Relaxed structures from a DFT study of K on B's site in BN (F-43m)

They can include metastable forms and reference structures, such as a clean host or a free molecule. Learned potentials proposed many of the starting structures, and made any amorphous part.

A periodic cell (B63KN64, charge -1, net moment 1 μB), relaxed in DD-RSH-CAM:
128
Lattice="-7.2194 0 7.2194 0 7.2194 7.2194 -7.2194 7.2194 0" pbc="T T T"
K -7.219 7.219 0.299
N -2.704 2.702 2.693
N -4.517 4.515 2.693
N -6.331 6.33 2.686
N -8.108 8.107 2.686
B -1.801 1.8 3.597
B -3.61 3.609 3.6
B -5.419 5.418 3.597
B -7.22 7.218 3.601
N -4.512 2.707 4.501
N -6.317 4.515 4.503
N -2.709 4.511 4.501
N -8.123 6.315 4.508
N -4.517 6.315 4.503
N -9.923 8.121 4.503
N -6.316 8.122 4.508
N -8.123 9.922 4.503
B -3.609 1.802 5.407
B -5.417 3.609 5.407
B -1.803 3.608 5.407
B -7.219 5.412 5.41
B -3.611 5.415 5.407
B -9.026 7.219 5.41
B -5.414 7.218 5.41
B -7.22 9.024 5.41
N -6.313 2.713 6.314
N -8.12 4.513 6.312
N -4.515 4.513 6.305
N -9.925 6.318 6.312
N -6.318 6.316 6.311
N -2.715 6.311 6.314
N -11.724 8.126 6.314
N -8.122 8.12 6.311
N -4.515 8.119 6.312
N -9.925 9.924 6.305
N -6.32 9.924 6.312
N -8.127 11.723 6.315
B -7.211 3.607 7.213
B -3.61 3.609 7.212
B -9.024 5.414 7.216
B -5.414 5.412 7.215
B -10.831 7.227 7.214
B -7.22 7.218 7.216
B -3.609 7.21 7.213
B -9.026 9.024 7.215
B -5.416 9.023 7.216
B -12.567 9.091 7.232
B -7.229 10.83 7.214
B -9.092 12.566 7.232
N -8.103 2.705 8.109
N -9.926 4.513 8.115
N -6.312 4.516 8.119
N -11.733 6.335 8.109
N -8.121 6.317 8.116
N -4.517 6.311 8.119
N -9.922 8.126 8.119
N -6.319 8.119 8.116
N -2.707 8.102 8.109
N -8.128 9.921 8.119
N -4.514 9.924 8.115
N -11.676 9.982 8.122
N -9.983 11.674 8.122
N -6.336 11.732 8.109
N -13.217 8.44 8.365
N -8.441 13.216 8.364
B -9.018 3.607 9.014
B -10.831 5.42 9.014
B -7.218 5.415 9.023
B -9.024 7.22 9.023
B -5.416 7.217 9.023
B -10.808 9.038 9.033
B -7.222 9.022 9.023
B -3.608 9.017 9.014
B -12.619 10.85 9.033
B -9.04 10.806 9.033
B -5.422 10.83 9.013
B -10.851 12.618 9.033
B -12.559 7.278 9.066
B -14.379 9.099 9.066
B -7.28 12.558 9.066
B -9.1 14.378 9.066
N -8.122 4.512 9.919
N -9.926 6.316 9.919
N -6.316 6.315 9.92
N -8.123 8.122 9.92
N -4.513 8.12 9.918
N -9.925 9.924 9.932
N -6.318 9.925 9.919
N -11.734 11.733 9.932
N -11.682 8.13 9.972
N -13.528 9.975 9.972
N -8.131 11.681 9.972
N -9.977 13.527 9.972
B -9.019 5.419 10.826
B -10.819 7.225 10.835
B -7.22 7.218 10.832
B -12.621 9.036 10.849
B -9.027 9.025 10.829
B -5.421 9.018 10.826
B -14.433 10.838 10.836
B -10.83 10.828 10.835
B -7.226 10.818 10.835
B -12.632 12.631 10.829
B -9.038 12.62 10.849
B -10.84 14.431 10.835
N -8.12 6.319 11.718
N -9.958 8.118 11.698
N -6.32 8.118 11.718
N -11.73 9.928 11.735
N -8.119 9.956 11.699
N -13.54 11.7 11.699
N -9.93 11.728 11.735
N -11.701 13.538 11.699
B -9.034 7.261 12.608
B -10.831 9.026 12.629
B -7.263 9.032 12.608
B -12.632 10.826 12.629
B -9.027 10.83 12.629
B -14.397 12.624 12.608
B -10.828 12.631 12.629
B -12.625 14.395 12.608
N -8.303 8.3 13.326
N -13.357 13.356 13.326
N -9.957 9.955 13.534
N -11.702 11.701 13.535
B -9.039 9.037 14.371
B -10.83 10.828 14.427
B -12.62 12.619 14.371

A periodic cell (B63KN64, charge -2), relaxed in DD-RSH-CAM with forces of up to 0.21 eV/Å left:
128
Lattice="-7.2194 0 7.2194 0 7.2194 7.2194 -7.2194 7.2194 0" pbc="T T T"
K -7.218 7.219 0.024
N -2.705 2.703 2.702
N -4.515 4.514 2.702
N -6.327 6.326 2.704
N -8.112 8.111 2.704
B -3.61 3.609 3.608
B -5.422 5.421 3.604
B -7.22 7.218 3.601
B -9.017 9.015 3.603
N -4.514 2.705 4.511
N -6.317 4.513 4.511
N -2.706 4.513 4.511
N -8.124 6.314 4.514
N -4.515 6.315 4.512
N -9.925 8.121 4.512
N -6.316 8.123 4.513
N -8.123 9.923 4.511
B -5.422 3.604 5.421
B -7.221 5.412 5.413
B -3.606 5.42 5.421
B -9.026 7.217 5.413
B -5.414 7.22 5.413
B -10.834 9.017 5.42
B -7.219 9.025 5.413
B -9.018 10.832 5.421
N -6.325 2.708 6.323
N -8.124 4.514 6.313
N -4.515 4.513 6.314
N -9.924 6.315 6.313
N -6.318 6.317 6.316
N -2.709 6.323 6.323
N -11.73 8.114 6.323
N -8.121 8.12 6.316
N -4.516 8.122 6.313
N -9.925 9.924 6.314
N -6.316 9.923 6.313
N -8.115 11.729 6.323
B -7.218 3.601 7.219
B -9.026 5.412 7.218
B -5.413 5.412 7.221
B -10.837 7.22 7.219
B -7.22 7.218 7.219
B -3.602 7.217 7.219
B -9.026 9.025 7.221
B -5.414 9.025 7.218
B -10.83 10.828 7.228
B -7.221 10.836 7.219
B -12.599 9.059 7.281
B -9.061 12.597 7.281
N -8.112 2.707 8.11
N -9.926 4.513 8.12
N -6.315 4.514 8.122
N -11.731 6.326 8.111
N -8.121 6.317 8.119
N -4.516 6.314 8.122
N -9.924 8.123 8.122
N -6.318 8.12 8.119
N -2.708 8.111 8.111
N -8.125 9.922 8.122
N -4.514 9.924 8.12
N -11.684 9.973 8.12
N -9.975 11.683 8.12
N -6.327 11.73 8.111
N -13.269 8.388 8.382
N -8.391 13.267 8.383
B -9.017 3.603 9.016
B -10.835 5.421 9.016
B -7.218 5.412 9.026
B -9.026 7.22 9.026
B -5.413 7.217 9.026
B -10.821 9.033 9.034
B -7.222 9.025 9.025
B -3.605 9.015 9.016
B -12.625 10.836 9.034
B -9.035 10.819 9.034
B -5.423 10.833 9.016
B -10.838 12.623 9.034
B -12.598 7.284 9.059
B -14.373 9.059 9.058
B -7.286 12.596 9.059
B -9.061 14.371 9.059
N -8.123 4.512 9.922
N -9.926 6.315 9.922
N -6.316 6.314 9.922
N -8.124 8.123 9.921
N -4.514 8.121 9.922
N -9.928 9.927 9.927
N -6.317 9.924 9.922
N -11.732 11.73 9.927
N -11.685 8.121 9.973
N -13.538 9.973 9.972
N -8.122 11.683 9.972
N -9.974 13.535 9.973
B -9.018 5.42 10.833
B -10.829 7.227 10.83
B -7.22 7.218 10.836
B -12.625 9.033 10.838
B -9.033 9.032 10.823
B -5.422 9.017 10.832
B -14.431 10.828 10.83
B -10.83 10.828 10.831
B -7.229 10.828 10.83
B -12.626 12.624 10.823
B -9.034 12.623 10.839
B -10.83 14.429 10.83
N -8.115 6.323 11.726
N -9.972 8.12 11.685
N -6.325 8.114 11.726
N -11.731 9.927 11.73
N -8.121 9.971 11.685
N -13.538 11.686 11.685
N -9.928 11.73 11.73
N -11.687 13.536 11.685
B -9.056 7.281 12.6
B -10.837 9.031 12.626
B -7.282 9.055 12.6
B -12.626 10.821 12.626
B -9.033 10.835 12.626
B -14.377 12.602 12.601
B -10.822 12.625 12.626
B -12.603 14.376 12.601
N -8.376 8.375 13.274
N -13.283 13.282 13.275
N -9.972 9.97 13.535
N -11.688 11.686 13.536
B -9.057 9.055 14.372
B -10.829 10.828 14.43
B -12.603 12.601 14.372

A periodic cell (B63KN64, charge -1, net moment 1 μB), relaxed in DD-RSH-CAM with forces of up to 0.10 eV/Å left:
128
Lattice="-7.2194 0 7.2194 0 7.2194 7.2194 -7.2194 7.2194 0" pbc="T T T"
B -1.806 3.605 1.8
B -3.615 5.415 1.8
N -2.709 2.701 2.698
N -4.52 4.512 2.698
N -6.324 6.333 2.696
N -8.107 8.116 2.696
B -1.806 1.8 3.604
B -3.614 3.607 3.606
B -0.002 3.62 3.621
B -5.421 5.415 3.604
B -1.805 5.416 3.61
B -7.219 7.222 3.604
B -3.602 7.219 3.62
B -5.402 9.038 3.641
N -4.518 2.703 4.507
N -6.32 4.513 4.508
N -2.712 4.508 4.506
N -8.123 6.317 4.51
N -4.519 6.313 4.508
N -9.928 8.121 4.509
N -6.316 8.124 4.513
N -8.127 9.922 4.507
B -3.614 1.801 5.412
B -5.42 3.607 5.412
B -1.806 3.61 5.415
B -7.221 5.413 5.413
B -3.612 5.415 5.415
B -9.027 7.219 5.413
B -5.415 7.218 5.415
B -7.223 9.026 5.415
B -3.616 9.026 5.41
B -5.415 10.825 5.41
N -6.321 2.703 6.327
N -8.123 4.512 6.315
N -4.519 4.51 6.31
N -9.928 6.318 6.315
N -6.32 6.316 6.314
N -2.72 6.312 6.312
N -11.737 8.12 6.327
N -8.124 8.12 6.314
N -4.518 8.12 6.312
N -9.93 9.922 6.31
N -6.321 9.923 6.312
N -8.128 11.72 6.313
B -7.217 3.607 7.221
B -3.605 3.616 7.218
B -9.027 5.413 7.219
B -5.415 5.414 7.218
B -10.834 7.223 7.221
B -7.222 7.219 7.219
B -3.608 7.211 7.213
B -9.026 9.026 7.218
B -5.418 9.023 7.216
B -12.559 9.1 7.237
B -7.23 10.833 7.213
B -9.065 12.595 7.253
K -14.33 7.335 7.407
N -8.107 2.702 8.116
N -9.929 4.511 8.119
N -6.316 4.515 8.123
N -11.738 6.333 8.116
N -8.124 6.316 8.119
N -4.518 6.312 8.119
N -9.925 8.125 8.123
N -6.321 8.119 8.117
N -2.712 8.107 8.108
N -8.128 9.923 8.119
N -4.517 9.923 8.117
N -11.682 9.978 8.129
N -9.976 11.685 8.117
N -6.334 11.728 8.108
N -8.377 13.283 8.32
N -13.197 8.461 8.44
B -5.402 3.64 9.039
B -7.222 5.415 9.026
B -9.026 7.218 9.026
B -5.418 7.216 9.024
B -10.801 9.039 9.039
B -7.225 9.023 9.023
B -3.611 9.013 9.014
B -9.036 10.821 9.029
B -5.427 10.83 9.013
B -10.839 12.624 9.029
B -7.293 12.588 9.038
B -9.072 14.366 9.038
B -12.554 7.247 9.099
B -14.412 9.106 9.099
N -8.127 4.51 9.921
N -9.93 6.313 9.921
N -6.32 6.313 9.922
N -8.127 8.121 9.921
N -4.517 8.12 9.92
N -9.924 9.929 9.931
N -6.321 9.923 9.92
N -11.731 11.735 9.931
N -11.681 8.131 9.978
N -13.529 9.979 9.978
N -8.125 11.691 9.964
N -9.969 13.535 9.965
B -7.227 7.214 10.833
B -9.032 9.026 10.826
B -5.426 9.015 10.828
B -10.828 10.832 10.835
B -7.23 10.825 10.829
B -12.633 12.629 10.827
B -9.034 12.626 10.837
B -10.835 14.43 10.829
N -8.127 6.314 11.718
N -9.967 8.117 11.692
N -6.329 8.112 11.723
N -11.73 9.93 11.736
N -8.123 9.96 11.696
N -13.543 11.694 11.693
N -9.928 11.732 11.733
N -11.7 13.537 11.697
B -9.052 7.253 12.605
B -7.282 9.031 12.599
B -9.031 10.833 12.628
B -14.407 12.609 12.606
B -10.827 12.628 12.629
B -12.629 14.378 12.6
N -8.344 8.309 13.306
N -13.351 13.318 13.309
N -9.963 9.96 13.535
N -11.7 11.697 13.535
B -9.059 9.033 14.371
B -10.833 10.827 14.43
B -12.627 12.602 14.371

A periodic cell (B63KN64, net moment 2 μB), relaxed in DD-RSH-CAM with forces of up to 0.11 eV/Å left:
128
Lattice="-7.2194 0 7.2194 0 7.2194 7.2194 -7.2194 7.2194 0" pbc="T T T"
N -2.703 2.701 2.7
N -4.511 4.509 2.701
N -6.324 6.315 2.698
N -8.115 8.102 2.696
B -7.212 3.604 3.608
B -3.608 3.606 3.606
B -9.036 5.402 3.634
B -5.413 5.411 3.604
B -7.219 7.21 3.606
B -9.021 9.019 3.608
N -4.51 2.703 4.507
N -6.314 4.509 4.506
N -2.705 4.509 4.508
N -8.124 6.309 4.511
N -4.513 6.311 4.506
N -9.924 8.119 4.507
N -6.318 8.116 4.508
N -8.122 9.921 4.507
B -9.034 3.631 5.404
B -5.412 3.604 5.411
B -7.218 5.411 5.412
B -3.615 5.405 5.405
B -9.026 7.217 5.414
B -5.418 7.213 5.409
B -10.829 9.015 5.417
B -7.221 9.02 5.412
B -3.636 9.031 5.401
B -9.021 10.822 5.411
N -6.321 2.703 6.312
N -8.124 4.512 6.309
N -4.513 4.509 6.309
N -9.924 6.313 6.311
N -6.318 6.313 6.312
N -2.703 6.318 6.318
N -11.723 8.117 6.316
N -8.121 8.117 6.313
N -4.516 8.118 6.311
N -9.924 9.922 6.31
N -6.319 9.923 6.313
N -8.12 11.729 6.323
B -7.217 3.606 7.21
B -9.026 5.414 7.217
B -5.418 5.408 7.215
B -10.831 7.218 7.216
B -7.221 7.216 7.217
B -3.617 7.214 7.215
B -9.026 9.018 7.216
B -5.419 9.023 7.218
B -10.836 10.817 7.216
B -7.221 10.825 7.22
B -9.087 12.55 7.23
K -0.221 7.243 7.27
B -12.59 9.041 7.262
N -8.114 2.699 8.102
N -9.925 4.509 8.117
N -6.318 4.509 8.115
N -11.724 6.32 8.113
N -8.121 6.314 8.116
N -4.515 6.312 8.117
N -9.923 8.12 8.118
N -6.318 8.118 8.117
N -2.703 8.108 8.109
N -8.125 9.919 8.12
N -4.514 9.923 8.119
N -11.692 9.963 8.116
N -9.97 11.686 8.124
N -6.326 11.728 8.117
N -13.297 8.328 8.32
N -8.412 13.217 8.417
B -9.021 3.607 9.019
B -10.831 5.417 9.014
B -7.22 5.411 9.021
B -3.638 5.399 9.033
B -9.026 7.216 9.018
B -5.419 7.217 9.023
B -12.59 7.264 9.039
B -10.823 9.024 9.025
B -7.219 9.02 9.021
B -3.614 9.025 9.025
B -14.365 9.05 9.048
B -12.628 10.833 9.026
B -9.035 10.799 9.03
B -5.413 10.828 9.02
B -7.217 12.559 9.087
B -9.093 14.413 9.101
N -8.122 4.509 9.919
N -9.925 6.312 9.92
N -6.318 6.315 9.922
N -8.124 8.121 9.918
N -4.513 8.121 9.92
N -9.931 9.923 9.922
N -6.314 9.923 9.921
N -11.736 11.727 9.926
N -11.692 8.117 9.962
N -13.536 9.959 9.958
N -8.129 11.685 9.964
N -9.972 13.525 9.966
B -9.022 5.411 10.821
B -10.834 7.216 10.818
B -7.219 7.22 10.825
B -12.628 9.025 10.833
B -9.034 9.029 10.801
B -5.412 9.02 10.827
B -14.432 10.828 10.828
B -10.835 10.826 10.829
B -12.632 12.628 10.825
B -10.84 14.435 10.839
N -8.12 6.324 11.725
N -9.967 8.125 11.688
N -6.322 8.12 11.723
N -11.736 9.926 11.727
N -8.129 9.962 11.688
N -13.54 11.699 11.697
N -9.931 11.73 11.73
N -11.7 13.536 11.695
B -9.083 7.229 12.554
B -7.214 9.081 12.565
B -12.632 10.825 12.629
B -14.375 12.614 12.611
B -10.829 12.63 12.63
B -12.606 14.39 12.62
N -8.398 8.409 13.226
N -13.339 13.354 13.346
N -9.969 9.964 13.524
N -11.701 11.697 13.536
B -9.088 9.097 14.413
B -10.838 10.837 14.435
B -12.606 12.622 14.387

A periodic cell (B63KN64), relaxed in DD-RSH-CAM with forces of up to 0.15 eV/Å left:
128
Lattice="-7.2194 0 7.2194 0 7.2194 7.2194 -7.2194 7.2194 0" pbc="T T T"
B -3.611 1.805 1.806
B -5.41 3.608 1.801
N -2.702 2.702 2.7
N -4.509 4.51 2.701
N -6.324 6.313 2.702
N -8.116 8.102 2.697
B -5.408 1.802 3.606
B -7.209 3.606 3.608
B -3.606 3.607 3.606
B -9.035 5.399 3.636
B -5.41 5.413 3.605
B -7.219 7.21 3.607
B -9.02 9.02 3.608
B -5.412 9.023 3.611
N -4.508 2.705 4.507
N -6.312 4.51 4.507
N -2.703 4.511 4.508
N -8.124 6.309 4.511
N -4.51 6.312 4.509
N -9.924 8.12 4.507
N -6.318 8.116 4.508
N -8.121 9.922 4.508
B -7.206 1.872 5.338
B -9.033 3.632 5.402
B -5.407 3.608 5.411
B -7.217 5.412 5.412
B -3.611 5.408 5.408
B -9.026 7.216 5.415
B -5.418 7.214 5.409
B -10.828 9.016 5.417
B -7.221 9.02 5.412
B -3.637 9.032 5.401
B -9.02 10.823 5.413
B -5.413 10.824 5.41
N -6.319 2.708 6.309
N -8.124 4.513 6.308
N -4.509 4.511 6.31
N -9.924 6.313 6.311
N -6.317 6.313 6.312
N -2.695 6.322 6.322
N -11.722 8.117 6.315
N -8.121 8.117 6.313
N -4.514 8.119 6.311
N -9.923 9.924 6.311
N -6.318 9.922 6.314
N -8.118 11.731 6.326
B -7.217 3.607 7.209
B -9.026 5.415 7.216
B -5.417 5.409 7.215
B -10.832 7.218 7.216
B -7.22 7.216 7.217
B -3.616 7.215 7.216
K -0.278 7.217 7.247
B -9.026 9.018 7.216
B -5.418 9.023 7.218
B -10.837 10.814 7.218
B -7.22 10.824 7.222
B -9.086 12.547 7.239
B -12.599 9.035 7.26
N -8.116 2.702 8.101
N -9.924 4.51 8.118
N -6.317 4.509 8.115
N -11.724 6.319 8.112
N -8.121 6.315 8.116
N -4.514 6.312 8.118
N -9.924 8.12 8.118
N -6.317 8.119 8.117
N -2.697 8.108 8.108
N -8.125 9.919 8.121
N -4.511 9.921 8.118
N -11.697 9.958 8.115
N -9.971 11.683 8.129
N -6.324 11.726 8.119
N -13.324 8.309 8.296
N -8.404 13.21 8.431
B -9.02 3.609 9.02
B -10.83 5.419 9.015
B -7.22 5.411 9.021
B -3.639 5.398 9.035
B -9.026 7.217 9.018
B -5.417 7.217 9.024
B -12.601 7.264 9.03
B -14.368 9.045 9.042
B -10.826 9.023 9.024
B -7.218 9.021 9.021
B -12.63 10.829 9.025
B -9.035 10.797 9.034
B -7.214 12.554 9.094
B -9.091 14.409 9.105
N -8.121 4.51 9.921
N -9.924 6.313 9.921
N -6.318 6.315 9.922
N -8.124 8.122 9.918
N -4.51 8.12 9.919
N -9.933 9.921 9.923
N -6.312 9.923 9.921
N -11.739 11.726 9.925
N -11.699 8.115 9.956
N -13.539 9.954 9.954
N -8.129 11.681 9.968
N -9.973 13.522 9.968
B -9.02 5.413 10.823
B -10.837 7.218 10.815
B -7.218 7.222 10.825
B -9.033 9.031 10.801
B -14.43 10.825 10.826
B -10.837 10.825 10.828
B -12.632 12.628 10.826
B -10.838 14.435 10.84
N -8.117 6.327 11.728
N -9.967 8.127 11.687
N -6.32 8.122 11.722
N -11.738 9.924 11.727
N -8.127 9.965 11.685
N -13.54 11.698 11.697
N -9.934 11.728 11.731
N -11.701 13.536 11.696
B -9.081 7.235 12.551
B -14.374 12.613 12.611
B -10.829 12.63 12.631
B -12.606 14.393 12.62
N -8.385 8.422 13.222
N -13.341 13.36 13.349
N -9.969 9.964 13.524
N -11.703 11.698 13.536
B -9.086 9.103 14.414
B -10.839 10.839 14.437
B -12.608 12.624 14.39

A periodic cell (B63KN64, charge +1, net moment 1 μB), relaxed in DD-RSH-CAM:
128
Lattice="-7.2194 0 7.2194 0 7.2194 7.2194 -7.2194 7.2194 0" pbc="T T T"
K -0.114 0.128 0.159
B -1.808 3.614 1.808
N -2.705 2.703 2.701
N -4.511 4.509 2.7
N -6.321 6.32 2.692
N -8.11 8.109 2.696
B -1.809 1.807 3.614
B -7.209 3.604 3.607
B -3.609 3.607 3.607
B -9.031 5.404 3.633
B -5.406 5.404 3.609
B -7.215 7.214 3.614
B -3.605 7.207 3.607
B -5.405 9.03 3.634
B -7.219 10.838 3.621
N -4.51 2.703 4.506
N -6.312 4.508 4.507
N -2.706 4.508 4.506
N -8.12 6.313 4.509
N -4.511 6.31 4.507
N -9.923 8.12 4.508
N -6.314 8.119 4.509
N -8.122 9.922 4.508
B -9.03 3.629 5.406
B -5.406 3.609 5.405
B -7.215 5.413 5.414
B -3.612 5.403 5.405
B -9.024 7.219 5.416
B -5.415 7.213 5.413
B -10.825 9.02 5.41
B -7.22 9.022 5.416
B -3.631 9.029 5.406
B -9.022 10.823 5.41
B -5.413 10.826 5.413
N -6.318 2.697 6.317
N -8.12 4.51 6.312
N -4.511 4.508 6.309
N -9.924 6.316 6.314
N -6.315 6.313 6.312
N -2.701 6.315 6.315
N -11.727 8.119 6.319
N -8.12 8.118 6.313
N -4.512 8.118 6.311
N -9.924 9.922 6.309
N -6.317 9.923 6.314
N -8.121 11.725 6.318
B -7.214 3.615 7.214
B -3.605 3.605 7.209
B -9.024 5.416 7.219
B -5.415 5.413 7.214
B -10.824 7.219 7.218
B -7.218 7.217 7.218
B -3.618 7.212 7.214
B -9.021 9.02 7.216
B -5.418 9.022 7.219
B -12.555 9.079 7.215
B -7.221 10.823 7.218
B -3.62 10.838 7.219
B -9.081 12.555 7.213
N -8.11 2.698 8.109
N -9.924 4.509 8.119
N -6.314 4.511 8.118
N -11.728 6.323 8.116
N -8.12 6.315 8.117
N -4.513 6.312 8.117
N -9.921 8.121 8.12
N -6.317 8.118 8.117
N -2.702 8.109 8.109
N -8.123 9.92 8.12
N -4.511 9.923 8.119
N -11.69 9.963 8.125
N -9.963 11.69 8.124
N -6.324 11.727 8.115
N -13.229 8.402 8.388
N -8.402 13.234 8.38
B -5.404 3.632 9.032
B -10.826 5.411 9.02
B -7.22 5.415 9.023
B -3.633 5.404 9.031
B -9.021 7.215 9.021
B -5.417 7.218 9.023
B -10.802 9.028 9.03
B -7.217 9.02 9.021
B -3.617 9.026 9.027
B -9.029 10.802 9.029
B -5.413 10.824 9.019
B -12.554 7.219 9.077
B -14.415 9.097 9.094
B -7.221 12.556 9.074
B -9.098 14.415 9.091
N -8.122 4.508 9.921
N -9.924 6.311 9.921
N -6.316 6.315 9.922
N -8.123 8.121 9.919
N -4.511 8.12 9.921
N -9.925 9.924 9.925
N -6.313 9.923 9.921
N -11.732 11.731 9.926
N -11.69 8.126 9.962
N -13.528 9.965 9.964
N -8.126 11.691 9.96
N -9.965 13.527 9.963
B -9.021 5.409 10.823
B -7.22 7.217 10.822
B -9.028 9.026 10.805
B -5.412 9.019 10.824
B -10.83 10.829 10.831
B -12.632 12.63 10.827
B -10.839 14.437 10.839
N -8.12 6.318 11.723
N -9.959 8.124 11.693
N -6.321 8.117 11.723
N -11.731 9.927 11.732
N -8.126 9.957 11.694
N -13.537 11.701 11.701
N -9.927 11.73 11.731
N -11.702 13.536 11.7
B -9.075 7.21 12.559
B -7.214 9.07 12.56
B -14.389 12.614 12.613
B -10.826 12.631 12.632
B -12.616 14.386 12.612
N -8.383 8.375 13.246
N -13.37 13.368 13.359
N -9.962 9.96 13.527
N -11.704 11.703 13.535
B -9.093 9.089 14.418
B -12.618 12.616 14.384

A periodic cell (B63KN64), relaxed in HSE06 with forces of up to 0.25 eV/Å left:
128
Lattice="-7.2194 0 7.2194 0 7.2194 7.2194 -7.2194 7.2194 0" pbc="T T T"
K -7.221 7.219 0.335
N -2.705 2.705 2.695
N -4.514 4.514 2.695
N -6.329 6.327 2.69
N -8.112 8.11 2.69
B -1.809 1.807 3.605
B -3.61 3.608 3.602
B -5.412 5.41 3.605
B -7.22 7.219 3.611
B -5.402 9.036 3.635
N -4.513 2.706 4.501
N -6.315 4.513 4.504
N -2.708 4.512 4.5
N -8.124 6.315 4.508
N -4.514 6.313 4.503
N -9.925 8.124 4.504
N -6.316 8.123 4.509
N -8.125 9.925 4.503
B -3.61 1.804 5.405
B -5.415 3.608 5.405
B -1.807 3.609 5.405
B -7.218 5.411 5.412
B -3.611 5.413 5.405
B -9.027 7.22 5.413
B -5.412 7.215 5.412
B -7.223 9.026 5.412
N -6.313 2.709 6.313
N -8.121 4.511 6.31
N -4.514 4.512 6.305
N -9.926 6.317 6.311
N -6.318 6.316 6.31
N -2.712 6.311 6.312
N -11.728 8.126 6.313
N -8.122 8.121 6.31
N -4.514 8.12 6.311
N -9.926 9.924 6.305
N -6.319 9.925 6.311
N -8.127 11.727 6.312
B -5.34 1.879 7.2
B -7.212 3.611 7.212
B -3.61 3.609 7.203
B -1.88 5.339 7.2
B -9.023 5.414 7.216
B -5.415 5.414 7.213
B -10.827 7.227 7.212
B -7.221 7.218 7.216
B -3.613 7.21 7.211
B -9.024 9.023 7.213
B -5.416 9.023 7.217
B -7.228 10.826 7.211
N -8.104 2.704 8.11
N -9.926 4.513 8.116
N -6.313 4.516 8.118
N -11.733 6.335 8.11
N -8.121 6.317 8.116
N -4.518 6.312 8.118
N -9.923 8.125 8.118
N -6.319 8.12 8.115
N -2.707 8.102 8.111
N -8.126 9.921 8.118
N -4.514 9.925 8.116
N -11.684 9.973 8.127
N -9.974 11.683 8.127
N -6.336 11.732 8.111
N -13.218 8.439 8.367
N -8.441 13.218 8.367
B -9.022 3.61 9.014
B -5.404 3.638 9.033
B -10.828 5.416 9.015
B -7.22 5.416 9.023
B -3.639 5.403 9.032
B -9.022 7.218 9.023
B -5.418 7.219 9.023
B -10.801 9.034 9.033
B -7.22 9.02 9.023
B -3.611 9.021 9.016
B -9.035 10.799 9.032
B -5.417 10.827 9.016
B -7.192 1.89 9.077
B -12.549 7.245 9.077
B -1.891 7.191 9.077
B -7.248 12.547 9.077
N -8.124 4.51 9.918
N -9.928 6.315 9.918
N -6.316 6.314 9.919
N -8.124 8.123 9.92
N -4.512 8.122 9.918
N -9.925 9.925 9.93
N -6.316 9.926 9.918
N -11.733 11.732 9.93
N -11.689 8.13 9.964
N -13.527 9.969 9.965
N -8.132 11.688 9.964
N -9.971 13.526 9.965
B -7.22 3.621 10.835
B -9.018 5.42 10.823
B -5.415 5.413 10.828
B -10.817 7.219 10.835
B -7.22 7.218 10.828
B -3.622 7.219 10.835
B -9.026 9.024 10.828
B -5.421 9.017 10.824
B -10.83 10.828 10.836
B -7.22 10.816 10.835
B -9.037 12.62 10.854
N -8.12 6.318 11.716
N -9.957 8.116 11.697
N -6.32 8.118 11.716
N -11.731 9.927 11.736
N -8.117 9.955 11.697
N -13.542 11.701 11.698
N -9.929 11.729 11.735
N -11.702 13.54 11.696
B -9.029 7.258 12.603
B -10.829 9.025 12.628
B -7.26 9.027 12.603
B -12.633 10.829 12.629
B -9.027 10.827 12.628
B -14.399 12.629 12.603
B -10.83 12.631 12.628
B -12.629 14.398 12.602
N -8.289 8.286 13.338
N -13.369 13.37 13.336
N -9.954 9.953 13.536
N -11.705 11.704 13.536
B -9.039 9.037 14.37
B -10.83 10.828 14.429
B -12.62 12.619 14.37
